Simulation summary

Q: What does PW91 give for MnFe6Pt [#65] (P = 1.5 GPa)?
A: The density of states within about 0.2 eV of the Fermi level is 0.878 states/eV per atom, the spin polarisation near the Fermi level is 14.15 % and the largest spin moment on one atom is 2.603 μB.

Task: estimate the DFT-LDA result for CuHfTiBi3 [#25].
Answer: density of states within about 0.2 eV of the Fermi level 0.682 states/eV per atom

Task: estimate the PBE+U result for LiMn2BiO4 [#129].
Answer: magnetic moment 0.00 μB/atom

As measured, GaP (P63mc) has a band gap of 2.19 eV (nanostructure, film, 10 K, photoluminescence excitation).
Q: What does GW (G₀W₀@PBEsol) give for wurtzite GaP [P63mc] (+1.5% biaxial strain in the (0001) plane)?
A: The computed smallest direct gap is 1.714 eV.

Task: estimate the GGA-PBE result for magnesite (MgCO3).
Answer: hole mass (harmonic mean over directions) 3.043 m_e

Task: estimate the AM05 result for Ca3In [#225] (under biaxial strain of +2% in the (001) plane).
Answer: density of states within about 0.2 eV of the Fermi level 0.712 states/eV per atom and mean Fermi velocity 4.180 10⁵ m/s

Task: estimate the GGA-PBEsol result for NaAgH2O2 [#18].
Answer: shear modulus (Hill average) 11.88 GPa, Young's modulus (Hill average) 30.89 GPa, Poisson's ratio (Hill average) 0.300, longitudinal speed of sound in a polycrystal 3.115 km/s and transverse speed of sound in a polycrystal 1.665 km/s

Q: What does mBJ give for GaAl2Sb2As [#156] (remark: doubtful: the gap is so narrow that the bands may be inverted)?
A: The electron effective mass is 0.07 m_e.

Q: What does GGA-PBE give for VNb3N4 [#166]?
A: The density of states within about 0.2 eV of the Fermi level is 0.622 states/eV per atom.

Task: estimate the HSE06@PBE result for a sheet of GeP.
Answer: computed band gap 2.32 eV

Q: What does GGA-PBE give for w-BN [#186] (uniaxial strain ε = -1.5% along [0001])?
A: The electron effective mass is 0.41 m_e.

Task: estimate the GGA-PBE result for CdZnO2 [P3m1] (+1.5% shear strain between [0001] and [1-100]).
Answer: energy relative to the unstrained cell 0.198 meV/atom and shear stress 0.293 GPa